Simulation summary

With DFT (PBE), we obtain for PrRu2Zn2B [P4/mmm] a density of 8.20 g/cm³, an energy above competing phases of -17 meV/atom and a states at Fermi level of 0.53 per eV per atom.
Calculations on tetragonal CsTlF<sub>4</sub> (cesium thallium fluoride) [#88] with r2SCAN meta-GGA yield an energy of formation of -2.30 eV/atom.
With DD-r²SCANH with spin-orbit coupling, we obtain for La2MgBe2O6 [R-3m] an excess of the least direct gap over the band gap by DD-r2SCANH of 0.00 eV.
Calculations on FeCrVO7 [Cc] with DFT (PBE) yield a theoretical band gap of 1.19 eV.
Calculations on the (110) surface of LaZn2Al2 [I4/mmm] with r2SCAN meta-GGA yield a surface energy of 1.31 J/m2.
With r2SCAN meta-GGA, we obtain for Gd(OH)2Cl [P21/m] an energy of formation of -2.27 eV/atom.
Calculations on trigonal Li<sub>5</sub>Sc<sub>2</sub>Nb<sub>2</sub>C<sub>3</sub> (lithium scandium niobium carbide) [#164] with r2SCAN meta-GGA yield a density of 2.77 g/cm³, a cohesive energy of 4.69 eV/atom and a states at Fermi level of 0.36 per eV per atom.
As measured, Cs2NaAl3F12 (R-3m) has a volume of 14.44 Å³/atom (diffraction). With r2SCAN meta-GGA, we obtain for rhombohedral Cs<sub>2</sub>NaAl<sub>3</sub>F<sub>12</sub> (cesium sodium aluminum fluoride) [#166] a volume of 14.4 Å³/atom.
Calculations on LiPaO3 [Pmmn] with r2SCAN meta-GGA yield a volume of 11.9 Å³/atom.
With r2SCAN meta-GGA, we obtain for monoclinic MnTcI<sub>2</sub>Cl<sub>4</sub> [#5] a magnetisation μ0M in r2SCAN of 0.00 T.
Calculations on stannite Cu2HgSiTe4 [I-42m] with r²SCAN+rVV10 yield a net moment of 0.00 μB/atom.
With r²SCAN+rVV10, we obtain for tetragonal Ba<sub>2</sub>GaO<sub>3</sub>Cl [#129] a theoretical band gap of 2.42 eV.
With r2SCAN meta-GGA, we obtain for monoclinic La<sub>2</sub>O(CN<sub>2</sub>)<sub>2</sub> [#6] a density of 4.68 g/cm³ and a cohesive energy of 6.41 eV/atom.
When LaTe (Fm-3m) is measured, the superconducting temperature is 1.48 K (NaCl type). With anisotropic Eliashberg theory in PBEsol, we obtain for rock-salt LaTe [Fm-3m] a superconducting temperature by anisotropic Eliashberg theory of 0.2 K.
With r2SCAN meta-GGA, we obtain for trigonal BaMg<sub>5</sub>Sb<sub>4</sub> (barium magnesium antimonide) [#164] an electronic permittivity by r2SCAN of 10.00.
Calculations on tetragonal Pt<sub>2</sub>MnGa (transition: Curie) with r²SCAN linear response, mean field yield a mean-field Curie temperature by linear response of 495 K.
With r²SCAN+U, we obtain for rhombohedral LiMn<sub>3</sub>CrO<sub>8</sub> (lithium manganese chromium oxide) [#160] a largest atomic moment of 2.71 μB, a magnetisation of 1.03 T and a lead of parallel spins over the best other order of 2 meV per magnetic atom.
Calculations on orthorhombic RbKO (rubidium potassium oxide) [#62] with G0W0 from r²SCAN, before the exciton yield a theoretical band gap by G0W0, before the exciton of 4.40 eV.
Calculations on orthorhombic Ba-Ir-Cd compound Ba<sub>13</sub>Ir<sub>2</sub>Cd<sub>4</sub> [#71] with r2SCAN meta-GGA yield an energy of formation of -0.15 eV/atom.
Calculations on orthorhombic TlPbF<sub>3</sub> (thallium lead fluoride) [#62] with r²SCAN+rVV10 yield a bulk modulus of 31 GPa.
Calculations on LiBiTe2 [R-3m] with HSE06 with spin-orbit coupling yield an excess of the least direct gap over the band gap by HSE06 with spin-orbit coupling of 0.00 eV and a narrowing of HSE06's band gap by spin-orbit coupling of 1.13 eV.
Experimentally, MnO2 (P42/mnm) has a band gap of 0.26 eV (powder). Calculations on 1T-MnO<sub>2</sub> [#164] with r²SCAN+U yield a theoretical least direct gap of 2.40 eV.
Calculations on orthorhombic CuBeBSe<sub>3</sub> [#20] with HSE06 hybrid DFT yield a theoretical band gap of 2.61 eV.
With r²SCAN+U, we obtain for rhombohedral NaMgScF<sub>6</sub> (sodium magnesium scandium fluoride) [#146] a theoretical least direct gap of 7.72 eV.